DFT results

* YMn2Ge2 (I4/mmm), (112) surface: r2SCAN meta-GGA surface energy γ 1.25 J m-2
* Ag₈Al₇MoO₁₆ (P-3m1): r²SCANh computed VBM–CBM gap 1.03 eV
* SiS (Cmcm): HSE06 hybrid DFT computed VBM–CBM gap 0.95 eV
* Bi₂W₃O₁₀(TeO₃)₂ (C2/c): HSE06 with spin-orbit coupling difference between the direct and fundamental band gaps (HSE06+SOC) 0.08 eV, HSE06 band gap reduction due to spin-orbit coupling 0.26 eV
* MgGa₂GeN₄ (I-42m), point defect Liᵢ: r2SCAN meta-GGA (remark: may include the filling of a band) binding energy for single-Li insertion -1.70 eV, insertion voltage for a single Li atom -1.70 V
* HfCrSi (Pnma), (013) surface: r2SCAN meta-GGA surface energy γ 2.26 J m-2
* Co7PtSi16 (Fm-3m): r2SCAN meta-GGA V/N 12.9 Å3/atom
* ordered Mg₀.₂Hg₀.₈Te (I-4m2): r²SCAN+rVV10 calculated density 7.05 g cm⁻³, signed distance to the hull of all other phases (positive above) 7 meV atom⁻¹, atomisation energy per atom 2.04 eV atom⁻¹
* Bi₈CdSnGe₆Se₂₀ (P3m1), spin polarization neglected: r²SCAN+rVV10 ΔEf -0.35 eV atom⁻¹
* InTe (P6₃/mmc): r2SCAN meta-GGA calculated density 5.35 g cm⁻³, signed distance to the hull of all other phases (positive above) -53 meV atom⁻¹, atomisation energy per atom 2.81 eV atom⁻¹ [experiment: InTe (tetragonal, I4/mcm): density = 6.29 g/cm³]
* L21 GdAu₂In: r2SCAN meta-GGA computed VBM–CBM gap 0.00 eV
* Sc4Sb3Te (Cmmm), (010) surface: r2SCAN meta-GGA adsorption energy of the undissociated H₂O molecule with the r²SCAN meta-GGA -0.85 eV
* Sr₄TiN₄ (P-1): HSE06 hybrid DFT computed VBM–CBM gap 1.94 eV
* Li3AlH6 (R-3): HSE06 hybrid DFT ΔEf -0.32 eV atom⁻¹ [experiment: formation enthalpy = -298.5 kJ/mol (least negative of the experimental literature values in a review)]
* LaGaSe2 (Pm), (010) surface: band alignment in G0W0 (on r²SCAN's bands) (remark: a learned potential puts a cut that couldn't be used 0.07 J/m² lower) IP (G0W0) 5.02 eV, E_vac − E_CBM (G0W0, most stable face) 3.93 eV
* In₂BiAs (P-4m2): r²SCAN+rVV10 G 21 GPa, elastic modulus (E) 54 GPa
* PbTi4(PO4)6 (R-3): HSE06 hybrid DFT computed smallest direct gap 4.55 eV, computed fundamental gap including spin–orbit effects 4.53 eV
* Y16CrMo15O48 (P-1): r²SCAN+U V/N 12.3 Å3/atom
* Sr₂Rh₂Sb (C2/c), (11-1) face: r2SCAN meta-GGA electron work function 2.75 eV
* SrSi4O9 (P321): r2SCAN meta-GGA bulk elastic modulus 120 GPa
* La₂Ir₇ (R-3m): r2SCAN meta-GGA bulk elastic modulus 211 GPa
* Y₄AlN₃ (P6₃/mmc): r2SCAN meta-GGA V/N 17.5 Å3/atom
* Ti₉In₃O₂ (C2/m): r2SCAN meta-GGA largest atomic magnetic moment 0.71 Bohr magnetons, saturation magnetization 0.00 T, abs(P(EF)) 0.00 %
* Ti₂TlC MAX phase: r2SCAN meta-GGA magnetic moment per atom 0.00 μ_B/atom